At the r2SCAN meta-GGA level, Sr3In2Ge (#63) shows a total magnetic moment per atom of 0.00 μB per atom. At the Boltzmann equation in r2SCAN level, Sc2CuS (#63) shows a proportion of κL due to wave-like phonon tunnelling at 300 K (Boltzmann equation, r2SCAN) of 2.54 % and a r2SCAN Boltzmann-equation mean phonon linewidth relative to frequency at 300 K of 1.02 %. At the r2SCAN meta-GGA level, PrSi (praseodymium monosilicide) (#62) (remark: 4f levels left out) shows a computed band gap of 0.00 eV. As measured, it has a band gap of 0 eV (metallic, no gap). According to r2SCAN meta-GGA, Ba2Mg(BO3)2 (#166) has a high-frequency dielectric constant of 3.27, a lowest zone-centre optical mode frequency of 59 cm⁻¹ and a wavenumber of the highest vibrational mode at the Brillouin zone center with TO–LO splitting of 1333 cm⁻¹. According to Boltzmann equation in the hybrid HSE06, cadmium tin diphosphide chalcopyrite (temperature: 300) has an average lattice thermal conductivity at 300 K (HSE06) of 19.7 W m⁻¹ K⁻¹, a phonon thermal conductivity κph in the direction where it is lowest, from the Boltzmann equation with HSE06 at 300 K of 19.34 W m⁻¹ K⁻¹, a κL,max/κL,min at 300 K (HSE06, BTE) of 1.06, a HSE06 average phonon linewidth-to-frequency ratio at 300 K of 0.5 % and a relative weight of the Wigner coherence term in κ_lat at 300 K (BTE with the HSE06 hybrid functional) of 0.64 %. Experimentally, it has a thermal conductivity of 14 W/(m K) (chalcopyrite, 300 K). At the GGA-PBEsol level, the (102) facet of Li2SrAg2 (#123) shows a workfunction of 2.96 eV. At the r2SCAN+rVV10 level, Nb3SBr6Cl (#156) shows an average volume per atom of 24.8 Å³/atom. According to r2SCAN meta-GGA, the (10-17) facet of La2C (#166) has a surface formation energy of 0.68 J/m². According to r2SCAN, harmonic, AgCd5 (#8) has a r2SCAN frequency of the lowest optical mode at Γ (negative values denote imaginary frequencies) of 43 cm⁻¹, a r2SCAN wavenumber of the highest optical mode at Γ excluding the non-analytical term of 152 cm⁻¹, a lowest r2SCAN vibrational frequency among modes that double the unit cell (negative for an imaginary mode) of 28 cm⁻¹, a r²SCAN minimum phonon frequency (negative if imaginary, otherwise set to 0) of 0 cm⁻¹, a r²SCAN maximum phonon frequency ω_max of 152 cm⁻¹ and a mean vibrational frequency from the r²SCAN functional of 83 cm⁻¹. According to r2SCAN meta-GGA, CaMg2Ga2Sn2 (#71) has a total magnetic moment per atom of 0.00 μB per atom. At the r2SCAN+rVV10 level, SrCu4As2 (#166) shows an average volume per atom of 16.6 Å³/atom. In experiments on it, the volume is 17.08 Å³/atom (diffraction). According to r2SCAN+DMFT at 600 K with J = 1.3 eV and a fixed double counting, Nd2Fe12P7 (#174) (j: 1.3, double counting: fixed, bands: r2scan, kelvin: 600) has a sensitivity of the electrical resistivity to a factor-of-ten decrease in the assumed scattering rate of 0.00 %, a paramagnetic-state power factor at 600 K from dynamical mean-field theory of 0.3 μW/(cm K²) and a paramagnetic-state electron thermal conductivity at 600 K from dynamical mean-field theory of 6.8 W m⁻¹ K⁻¹. At the Boltzmann equation in r2SCAN+U level, LiNiVO4 (lithium nickel vanadate) (#95) (temperature: 300) shows a mean relative phonon linewidth at 300 K (BTE, r2SCAN+U) of 2.31 % and a coherence fraction κC/κL at 300 K (r2SCAN+U, BTE) of 9.02 %. At the GGA-PBEsol level, Mg3PtAl3Ge2 (#189) shows a density ρ of 5.22 g/cm^3, an energy above the convex hull of competing phases of -20 meV atom⁻¹ and a density of states at the Fermi energy of 0.19 per eV per atom. According to r2SCAN meta-GGA, RhSi (rhodium monosilicide) (#62) has a formation enthalpy of -0.84 eV/atom. As measured, RhSi (P213) has a formation enthalpy of -122.17 kJ/mol. According to r2SCAN meta-GGA, Hf2VIr3 (#166) has a density ρ of 16.71 g/cm^3, an energy above the convex hull of competing phases of 37 meV atom⁻¹, an atomization energy per atom of 7.33 eV/atom and a density of states at the Fermi energy of 0.78 per eV per atom.